Simulation summary

Calculations on ZrTiO₄ in P2₁/m, #11 (+1.5% biaxial (100) strain at constant perpendicular cell length) with DFT-PBEsol yield a calculated min. direct gap of 2.745 eV. Experiment gives unstrained ZrTiO4 (alloy, Pbcn) a band gap of 3.65 eV (diffuse reflectance at room temperature).
With DFT-PBEsol, we obtain for Ag₃Sn in Pm-3m, #221 a DOS within ~0.2 eV of EF of 0.317 states/eV per atom, a Hill shear modulus of 26.15 GPa, a VRH-averaged elastic modulus E of 72.17 GPa, a stiffness matrix element C11 of 124.9 GPa, a stiffness matrix element C12 of 88.02 GPa and a stiffness matrix element C44 of 33.03 GPa. Measurements on Ag3Sn (Pmmn) find a Young's modulus of 75 GPa (nanoindentation).
Calculations on ScInN2 in R-3m (-1.6% biaxial strain in the (0001) plane) with DFT-PBEsol (remark: without LO-TO splitting) yield a highest Γ-point phonon frequency of 600 cm-1.
With DFT-PBEsol, we obtain for CeO in Fm-3m a lattice parameter a of 4.914 Å, a theoretical density of 8.740 g/cm3, a mean nearest-neighbour (NN) spacing of 2.457 Å, a shortest O nearest-neighbour distance of 2.457 Å and a longest O–neighbour distance in the first coordination sphere of 2.457 Å. When it is measured, a = 5.089 Å (rock salt, phase prepared at high pressure) and the density is 7.9 g/cm³.
Calculations on Cs₃Na₃O₂Br₂ in Fmmm, #69 with HSE06@PBE yield a calculated min. direct gap of 2.387 eV.
With DFT-PBEsol, we obtain for CdHg₂Se₃ in Imm2, #44 a theoretical density of 7.222 g/cm3, a mean nearest-neighbour (NN) spacing of 2.647 Å, a lattice parameter a of 4.340 Å, a b-axis lattice constant of 13.00 Å, a lattice parameter c of 6.119 Å and an average distance from the Se site to its 4 nearest neighbors of 2.653 Å.
Calculations on MnCr₂O₄ in Fd-3m, #227 with rSCAN (remark: doubtful: it includes the strain energy of another functional's geometry) yield an E_f of -2.37 eV atom⁻¹.
Calculations on V₄SSe₇ in P3m1, #156 (cell parameters taken from Nb₄SSe₇) with PBE+D3(BJ) yield a DOS within ~0.4 eV of EF of 0.466 states/eV per atom, a spin polarisation in the vicinity of the Fermi level of -21.76 % and a highest spin moment of any atom of 0.939 μB.
With DFT-PBE, we obtain for Nb₃VC₂ in P3m1, #156 (remark: doubtful: the cell is unstable against strain in DFT) a stiffness matrix element C11 of 402.1 GPa, a stiffness matrix element C12 of 125.8 GPa, a stiffness matrix element C13 of 114.8 GPa, a stiffness matrix element C33 of 417.2 GPa and a stiffness matrix element C44 of -78.58 GPa.
With PW91, we obtain for a sheet of Ge2Se3S a calculated band gap Eg of 0.00 eV.
With LAK, we obtain for CsSnClI₂ in Pmmm, #47 (-1.5% [010] uniaxial strain) a me* of 0.87 m₀.
With DFT-PBE, we obtain for LiAg₂Tl in I4/mmm, #139 a DOS within ~0.2 eV of EF of 0.317 states/eV per atom.
Calculations on RbAlO₂ in Fd-3m, #227 ((111)-plane biaxial strain: +1.6%) with PBE+D3 yield a calculated min. direct gap of 3.264 eV.
With DFT-PBE, we obtain for B4 MgO (strained +1.5% in shear between [11-20] and [1-100]) an energy difference ΔE with respect to the unstrained lattice of 0.433 meV/atom and a shear stress component of 0.699 GPa.
With DFT-PBE, we obtain for FePtPdNi in Pmmm, #47 ((010)-plane biaxial strain: -1.2%) a DOS within ~0.2 eV of EF of 0.883 states/eV per atom, a spin polarisation in the vicinity of the Fermi level of -56.83 %, a highest spin moment of any atom of 3.175 μB, an energy difference ΔE with respect to the unstrained lattice of 3.250 meV/atom and a ⟨σ∥⟩ (tension positive) of -3.137 GPa.
With DFT-PBE, we obtain for GaAlN₂ in P3m1, #156 ((0001)-plane biaxial strain: -3%) a V/N of 10.7 A^3/atom.
Calculations on alpha-AlPO₄ ((11-20)-plane biaxial strain: -0.8%) with DFT-r2SCAN yield a calculated band gap Eg of 6.59 eV. Experiment gives unstrained AlPO4 (phase not stated) an optical gap of 8.1 eV.
Calculations on B2 WMo ((001)-plane biaxial strain: +1.5%) with PET-MAD-S 1.6 (machine-learned potential) yield a lowest optical phonon frequency at Γ (imaginary shown as negative) of 171.2 cm-1.
Calculations on Ge₃Si₃N₈ in Imm2, #44 (-1.5% [100] uniaxial strain) with HSE06@PBE yield a calculated min. direct gap of 3.356 eV.
Calculations on Cd₃ZnSe₄ in Cm, #8 ((010)-plane biaxial strain: +1%) with GLLB-SC yield a calculated band gap Eg of 1.45 eV.
Calculations on YBi₂O₄Cl in P4/mmm, #123 (+0.75% [001] uniaxial strain) with DFT-PBE (remark: without LO-TO splitting) yield a highest Γ-point phonon frequency of 519 cm-1.
Calculations on InSc₂N₃ in Immm, #71 with DFT-r2SCAN yield a calculated band gap Eg of 1.55 eV.
With LAK, we obtain for a two-dimensional crystal of MoWS₄ (in-plane uniaxial ε = +4.5%, ⊥ shortest lattice translation) a calculated band gap Eg of 1.47 eV.
With DFT-PBE, we obtain for fcc Ni a DOS within ~0.2 eV of EF of 1.690 states/eV per atom, an average band velocity magnitude at EF of 2.850 10⁵ m/s, a spin polarisation in the vicinity of the Fermi level of -79.81 %, a Hill shear modulus of 97.31 GPa, a VRH-averaged elastic modulus E of 251.1 GPa and a stiffness matrix element C11 of 281.7 GPa. When Ni (Fm-3m) is measured, the shear modulus is 80 GPa, the Young's modulus is 214 GPa (fcc) and the C11 is 250 GPa (298 K).